Computed values

r2SCAN meta-GGA predicts that CaAgGa₄ (space group C2/m, monoclinic) has a shortest nearest-neighbor distance of 2.550 Å. r2SCAN meta-GGA predicts that NiCu₂Ru₆ (space group Immm, orthorhombic) has a computed E_g of 0.00 eV. PET-MAD-S 1.6 (machine-learned potential) predicts that Sc₄PtCu₂Al (space group R-3m, rhombohedral) has a volume of 17.8 Å3/atom. DFT (PBEsol) predicts that ZrTiPd (space group I4mm, tetragonal) has a volume of 17.5 Å3/atom. r2SCAN+rVV10 gives CoPt₂Ni₂ (space group R3m, rhombohedral) a N(E) within ~0.4 eV of E_F of 0.964 states/eV per atom, a spin polarization ratio near the Fermi energy of -62.87 % and a maximum local spin moment of 2.110 μB. OFR2 predicts that CdSe (space group Fm-3m) has a N(E) within ~0.4 eV of E_F of 0.321 states/eV per atom. TM gives the (001) surface of OsSi2 (space group Cmce) (10.3 Å film) (remark: doubtful) a work function of 4.93 eV. MACE-MPA-0+D3(BJ) (machine-learned potential) predicts that a neutral Ti vacancy (site 1 of 3) in Ti3Si5C8 (space group Pm) (32-atom cell, from the pure elements) has a formation energy of 1.40 eV. HSE06 hybrid DFT gives MgHfSn₂ (space group R-3m, rhombohedral) a computed E_g of 0.00 eV. r2SCAN meta-GGA gives a neutral Zn interstitial (Znᵢ) in Zn₆SSe₂Te₃ (space group P3m1, trigonal) (36-atom supercell) a computed maximum gap around the Fermi energy of 1.061 eV and a computed E_gap (HOMO-LUMO) of 1.061 eV. EAM (force field) gives hcp Au a volume of 16.8 Å3/atom. In experiments on it, the volume is 17.77 Å³/atom (diffraction). r2SCAN meta-GGA gives the (010) face of ScAlGe (space group Cmcm, orthorhombic) (film thickness 4.9 Å) a work function of 3.41 eV.